Calculated properties

PET-MAD-S 1.6 (machine-learned potential) predicts that C15 LaMg2 has a volume of 28.0 Å³/atom. In experiments on it, the volume is 28.49 Å³/atom (295 K, diffraction).
DFT-PBE predicts that rock-salt TiN (Fm-3m) (at 5 GPa) has a volume of 9.4 Å³/atom. Experiment gives TiN (Fm-3m) at ambient pressure a volume of 9.49 Å³/atom (diffraction).
DFT-PBEsol predicts that Sr2CaN2 (I4/mmm, no. 139) has a volume of 21.6 Å³/atom.
DFT-PBEsol predicts that body-centered cubic Mo has a volume of 15.4 Å³/atom. Experimentally, it has a volume of 15.57 Å³/atom (diffraction).
PBE+rVV10L gives CuAl4 (I4/mmm, no. 139) a volume of 15.2 Å³/atom.
WC predicts that beta-F2Pb has a volume of 17.2 Å³/atom. In experiments on F2Pb (Fm-3m), the volume is 17.38 Å³/atom (diffraction).
DFT (r2SCAN) gives LaAl2Sb2 (P-3m1, no. 164) a volume of 27.2 Å³/atom.
PET-OMAD-S (machine-learned potential) gives CaAl2Ga2 (P-3m1, no. 164) a volume of 21.8 Å³/atom. Experiment gives CaAl2Ga2 (I4/mmm) a volume of 20.16 Å³/atom (diffraction).
DFT-PBEsol predicts that Ba2N (R-3m, no. 166) has a volume of 33.3 Å³/atom. Measurements on it find a volume of 35.03 Å³/atom (293 K, diffraction).
DFT-PBEsol gives TiNbCN (Pmm2, no. 25) a volume of 10.5 Å³/atom.
DFT-PBEsol predicts that Ga2AlNAs2 (I-4m2, no. 119) ((001) biaxial strain, ε = +1%) has a volume of 18.6 Å³/atom.
DFT (r2SCAN) gives Tl3TaO4 (I-43m, no. 217) a volume of 20.2 Å³/atom.
DFT-PBEsol gives NiAs-type SnCu ((0001) biaxial strain, ε = -1.2%) a volume of 18.0 Å³/atom. In the lab, unstrained SnCu (P63/mmc) shows a volume of 19.33 Å³/atom (diffraction).
DFT (LDA) predicts that CdZnSSe (P3m1, no. 156) has a volume of 22.9 Å³/atom.
PW91 predicts that ordered In0.5Ga0.5N (P-4m2, no. 115) (uniaxial [001] strain of +2.4%) has a volume of 13.9 Å³/atom.
DFT (LDA) gives Al3P2As (P3m1, no. 156) a volume of 20.8 Å³/atom.